Simulation summary

Q: What does PET-OMat-S (machine-learned potential) give for NiAgCu$_4$Al$_2$ (space group R3m, no. 160) (uniaxially strained by +0.8% along [11$\bar{2}$0])?
A: The atomic volume is 13.0 A^3/atom.

Q: What does RPBE give for PdNiSi2 (space group P4mm)?
A: The atomic volume is 13.4 A^3/atom.

Q: What does PET-MAD-S 1.6 (machine-learned potential) give for PtHgSe$_2$ (space group C2/m, no. 12) (remark: doubtful: it relaxed to a cell whose proportions differ from the given one's by over 8%)?
A: The atomic volume is 24.0 A^3/atom.

Task: estimate the LDA result for Ga$_3$SbAs$_2$ (space group P3m1, no. 156) (remark: doubtful: it includes the strain energy of another functional's geometry).
Answer: formation enthalpy -0.24 eV/atom

Q: What does RPBE give for zinc-blende gallium(III) antimonide ((111) plane strained biaxially by -4.5%) (remark: without LO-TO splitting)?
A: The highest phonon wavenumber at q = 0 (without LO–TO splitting) is 228 cm⁻¹.
Experiment gives unstrained GaSb (zinc blende, F-43m) a highest zone-centre phonon of 225.6 cm⁻¹ (Raman scattering).

Task: estimate the PBE result for CdZn2Se3 (space group Cm) (Cm order).
Answer: theoretical density 5.196 g/cm³, ⟨d$_{NN}$⟩ 2.512 Å, lattice parameter a 7.208 Å, b 12.49 Å, lattice parameter c 7.223 Å and angle between the a and c axes of the conventional cell 109.4 degrees

Q: What does PBE give for Ta$_2$S$_5$ (space group Pmmn, no. 59) (remark: doubtful: it relaxed to a cell whose proportions differ from the given one's by over 8%)?
A: The atomic volume is 30.1 A^3/atom.

Q: What does PBEsol give for SrAl$_2$TiO$_6$ (space group P4/mmm, no. 123) (remark: doubtful)?
A: The harmonic mean of the directional hole effective masses is 0.629 m_e.

Task: estimate the LDA result for TaRuRhCo (space group Pmmm) (at 7.5 GPa).
Answer: mean density of states in a window of roughly ±0.2 eV centred on E$_F$ 0.926 states/eV per atom and average electron speed at the Fermi level 3.819 10⁵ m/s

Q: What does PBEsol give for InN (indium mononitride) (space group P$\bar{6}$m2, no. 187)?
A: The theoretical density is 8.251 g/cm³, the ⟨d$_{NN}$⟩ is 2.355 Å, the lattice parameter a is 3.209 Å, the lattice parameter c is 2.907 Å and the d$_{min}$(In–any atom) is 2.355 Å.
In experiments on InN (wurtzite, P63mc), the density is 6810 kg/m³ (300 K).

Task: estimate the PBE result for CuH2AsO4 (space group Pna21) (-1% uniaxial strain along [010]).
Answer: lattice parameter a 7.175 Å, b 8.106 Å, lattice parameter c 7.109 Å, theoretical density 3.285 g/cm³, ⟨d$_{NN}$⟩ 1.377 Å and distance from oxygen to the closest atom in its first coordination shell 1.003 Å

Q: What does PBE give for ordered Ta$_{0.5}$Nb$_{0.5}$N (space group C2, no. 5) (-3.6% strain along the [100] axis, no transverse cell relaxation)?
A: The harmonic mean of the directional hole effective masses is 0.758 m_e, the elastic strain energy is 33.33 meV atom⁻¹ and the axial stress under uniaxial loading (tensile positive) is -27.79 GPa.

Task: estimate the LDA result for a 2D sheet of MoSSe (remark: doubtful).
Answer: E$_{vac}$ − E$_{VBM}$ 6.23 eV

Q: What does r2SCAN give for ordered Cd$_{0.5}$Zn$_{0.5}$O (space group P$\bar{6}$m2, no. 187) (remark: doubtful: it includes the strain energy of another functional's geometry)?
A: The formation enthalpy is -1.27 eV/atom.

Task: estimate the PBEsol result for ScRh (space group Pm$\bar{3}$m, no. 221) (keeping the YRh lattice).
Answer: incompressibility 64 GPa

Task: estimate the PBEsol result for NaLiCu$_2$Se$_2$ (space group P4mm, no. 99) (uniaxially strained by -3% along [001]).
Answer: elastic strain energy 1.258 meV atom⁻¹ and axial stress under uniaxial loading (tensile positive) -0.766 GPa

Q: What does HSE06 give for Cu2InGaO4 (space group P-3m1) (on the lattice of Cu2InAlO4)?
A: The computed minimum direct energy gap is 3.243 eV.

Q: What does r²SCAN+rVV10 give for CdSn$_3$Cu$_2$O$_6$ (space group P4mm, no. 99) ((001) plane strained biaxially by -2.25%)?
A: The mean density of states in a window of roughly ±0.4 eV centred on E$_F$ is 0.200 states/eV per atom, the spin polarisation near the Fermi level is -6.79 % and the largest local magnetic moment (spin contribution) is 0.284 μ_B.

Task: estimate the SevenNet-l3i5 (machine-learned potential) result for Bi4Ti3O12 (space group I4/mmm) (started as I4/mmm).
Answer: formation enthalpy -2.06 eV/atom

Q: What does PET-OMat-S (machine-learned potential) give for PtCu$_3$ (space group Pmmm, no. 47)?
A: The formation enthalpy is -0.10 eV/atom.
In experiments on PtCu3 (Pm-3m), the formation enthalpy is -43.2 kJ/mol.

Q: What does SCAN give for Ge$_2$Al$_2$Te$_5$ (space group P$\bar{3}$m1, no. 164) (under 1 GPa) (remark: doubtful)?
A: The mean density of states in a window of roughly ±0.2 eV centred on E$_F$ is 0.121 states/eV per atom.

Task: estimate the WC result for a sheet of BiSbSe3 (+4.8% biaxial strain in its plane).
Answer: E$_{vac}$ − E$_{VBM}$ 5.72 eV

Q: What does MACE-MPA-0 (machine-learned potential) give for Li$_2$SbNbO$_6$ (space group R$\bar{3}$, no. 148)?
A: The elastic modulus C$_{44}$ is 102.4 GPa, the Poisson's ratio (Hill) is 0.218, the polycrystalline longitudinal sound velocity is 7.201 km/s, the S-wave velocity of the polycrystalline material is 4.323 km/s and the elastic Debye temperature θ$_D$ is 640.2 K.

Q: What does LDA give for hexagonal nickel monoselenide?
A: The mean density of states in a window of roughly ±0.2 eV centred on E$_F$ is 0.654 states/eV per atom and the average electron speed at the Fermi level is 4.098 10⁵ m/s.